C6Cl4O2 (space group P21/c) (-1.5% biaxial strain in the (001) plane) was studied in r2SCAN+rVV10, where its average volume per atom equals 16.1 Å3/atom. When unstrained C6Cl4O2 (P21/c) is measured, the volume is 16.71 Å³/atom (123 K, diffraction).
Within MACE-MPA-0 (machine-learned potential), Sc6Pd2Ga3Sn (space group #107) is found to have an average volume per atom of 19.4 Å3/atom.
Within DFT (PBEsol), Th2NAsO (space group #156) is found to have an average volume per atom of 19.4 Å3/atom.
Ca2Sr2SiGe (space group #115) (at 1.5 GPa) was studied in DFT-LDA, where its average volume per atom equals 30.5 Å3/atom.